Task: estimate the DFT-PBEsol result for a nanosheet of VGe<sub>2</sub>As (biaxially strained in plane by +0.5%).
Answer: calculated bandgap 0.00 eV

Q: What does DFT (LDA) give for Ga<sub>3</sub>Ge in Pm-3m?
A: The calculated bandgap is 0.00 eV.

Measurements on ZrSiO4 (amorphous) find a band gap of 6.0 eV.
Task: estimate the DFT (LDA) result for ZrSiO<sub>4</sub> in Pmma.
Answer: calculated bandgap 4.22 eV

Q: What does GW (G0W0 from PBE) give for ScAlN2 in P3m1?
A: The calculated bandgap is 3.92 eV.

Task: estimate the DFT-PBEsol result for SnSi<sub>2</sub> in P3m1 (remark: doubtful: the gap is so narrow that the bands may be crossed or inverted).
Answer: calculated bandgap 0.06 eV

Measurements on unstrained ZnS (zincblende, F-43m) find a band gap of 3.7 eV (300 K).
Q: What does GW (G0W0 from PBE) give for zinc-blende ZnS in F-43m (-1.5% biaxial strain in the (001) plane)?
A: The calculated bandgap is 3.17 eV.

Task: estimate the GFN1-xTB (tight binding) result for Ge<sub>3</sub>Si<sub>5</sub> in Pmm2 (+3% (001) biaxial strain) (remark: doubtful: the gap is so narrow that the bands may be crossed or inverted).
Answer: calculated bandgap 0.14 eV

As measured, unstrained LaCuOSe (tetragonal, P4/nmm) has a band gap of 2.82 eV (direct).
Q: What does GW (G0W0 from PBE) give for LaCuOSe in P4/nmm (-2.4% (001) biaxial strain)?
A: The calculated bandgap is 2.56 eV.

Q: What does DFT-PBE give for BaCa<sub>3</sub>O<sub>4</sub> in C2/m (biaxially strained by -2.25% in the (010) plane, cell otherwise fixed)?
A: The calculated bandgap is 2.84 eV.

Q: What does HSE06@PBE give for TaSbO5 in I4mm (at 5 GPa)?
A: The calculated bandgap is 3.80 eV.

Q: What does GLLB-SC give for CsO in Immm (+1% (100) biaxial strain)?
A: The calculated bandgap is 4.76 eV.

As measured, Ga2PAs (alloy, F-43m) has a band gap of 2.0 eV (300 K).
Q: What does PBE+D3 give for CuAu-ordered Ga<sub>2</sub>PAs?
A: The calculated bandgap is 0.85 eV.

Q: What does WC give for Ta2NbCN2 in P3m1?
A: The calculated bandgap is 0.00 eV.

Task: estimate the HSE06@PBE result for Hf<sub>3</sub>Zr<sub>3</sub>N<sub>4</sub>O<sub>6</sub> in Cm.
Answer: calculated bandgap 4.33 eV

Measurements on unstrained LiFeP2O7 (P21) find an optical gap of 2.58 eV (single crystal, absorption edge in optical transmission).
Q: What does DFT-PBEsol give for LiFeP<sub>2</sub>O<sub>7</sub> in P2<sub>1</sub> (+1.5% (001) biaxial strain) (remark: doubtful)?
A: The calculated bandgap is 0.95 eV.

Task: estimate the DFT-PBE result for TiSiO<sub>4</sub> in Cmmm (+0.8% (010) biaxial strain).
Answer: calculated bandgap 1.07 eV

Task: estimate the PBE0@PBE result for LiAgF<sub>4</sub> in P2<sub>1</sub>/c (+1.5% strain applied along the [100] axis).
Answer: calculated bandgap 4.52 eV

In experiments on InGaS3 (P61), the band gap is 2.73 eV (imaging spectroscopic ellipsometry).
Q: What does HSE06@PBE give for InGaS3 in R3c (remark: doubtful: the step to a band edge, which was taken from another method's bands, may not hold here)?
A: The calculated bandgap is 0.94 eV.

Task: estimate the DFT-PBEsol result for Ru<sub>4</sub>AsP in P4mm.
Answer: calculated bandgap 0.00 eV

Task: estimate the revPBE result for Sn<sub>2</sub>GeSiTe<sub>8</sub> in P-42m.
Answer: calculated bandgap 0.00 eV

Q: What does PBE+D3 give for In7AlN8 in Pm (remark: doubtful: the gap is so narrow that the bands may be crossed or inverted)?
A: The calculated bandgap is 0.03 eV.

Task: estimate the PW91 result for La<sub>2</sub>Cl<sub>3</sub>Br<sub>3</sub> in Pm.
Answer: calculated bandgap 3.37 eV

Q: What does DFT (r2SCAN) give for AuInSn in Cm?
A: The calculated bandgap is 0.00 eV.

Task: estimate the hybrid DFT (HSE06) result for Pb2ZrTiO6 in P4mm (-3% biaxial strain in the (001) plane, other dimensions held).
Answer: calculated bandgap 3.69 eV